At the DFT-r2SCAN level, cubic ordered AlSb0.75As0.25 in P-43m shows a volume of 27.8 Å³/atom. At the DFT-PBEsol level, Na6PBi in P-6m2 (+2.25% biaxial strain in the (0001) plane) shows a volume of 27.9 Å³/atom. At the PET-MAD-S 1.6 (machine-learned potential) level, rutile hafnium(IV) oxide shows a bulk modulus of 223 GPa. In experiments on HfO2 (PbCl2 type, Pnma), the bulk modulus is 340 GPa. According to DFT-PBEsol, monoclinic OsSbSe in P21/c has a calculated smallest direct gap of 1.284 eV. According to PBE+D3, Sr2Ca2Sb2O in Imm2 has a calculated band gap of 0.80 eV. According to SevenNet-0 (machine-learned potential), tetragonal Hf2ZrNbO8 in P-42m (remark: without LO-TO splitting) has a highest zone-center phonon of 633 cm-1. At the DFT (LDA) level, tetragonal TaRu2Al in P4/mmm shows a formation energy of -0.64 eV/atom. At the DFT-PBEsol level, monoclinic Cu2InGaO4 in C2/m (under uniaxial strain of +2% in the [001] direction, other dimensions fixed) shows an electron effective mass of 0.45 m_e. At the DFT-PBE level, tetragonal TiNb2N3 in I4/mmm shows a formation energy of -1.25 eV/atom. According to SCAN, monoclinic MnFePt in Cm has a magnetic moment of 0.00 μB/atom. According to DFT-PBE, cubic NbPtSi in F-43m (pressure: 16 GPa) has a density of states within about 0.2 eV of the Fermi level of 1.242 states/eV per atom and a mean Fermi velocity of 2.465 10⁵ m/s. At the DFT-r2SCAN level, δ′-niobium(III) nitride shows an elastic constant C13 of 163.6 GPa, an elastic constant C33 of 669.2 GPa, an elastic constant C44 of 210.6 GPa, a Poisson's ratio (Hill average) of 0.237, a longitudinal speed of sound in a polycrystal of 8.610 km/s and a transverse speed of sound in a polycrystal of 5.055 km/s. Experimentally, NbN (hexagonal epsilon-NbN, P63/mmc) has a Poisson's ratio of 0.272 (ceramic, 300 K, ultrasonic interferometry), a longitudinal speed of sound of 8.77 km/s (ceramic, 300 K, ultrasonic interferometry) and a transverse speed of sound of 4.91 km/s (ceramic, 300 K, ultrasonic interferometry). According to DFT-PBEsol, monoclinic Sc5GaN6 in C2/m (remark: doubtful: the gap is so narrow that the bands may be inverted) has a hole mass (harmonic mean over directions) of 0.404 m_e. At the MACE-MPA-0 (machine-learned potential) level, NbZrC2 in P3m1 shows a volume of 13.9 Å³/atom. According to DFT-r2SCAN, zavaritskite (bismuthyl fluoride) has a formation energy of -1.97 eV/atom. According to DFT-PBE, hexagonal GaTaC2 in P63mc has a formation energy of 0.28 eV/atom.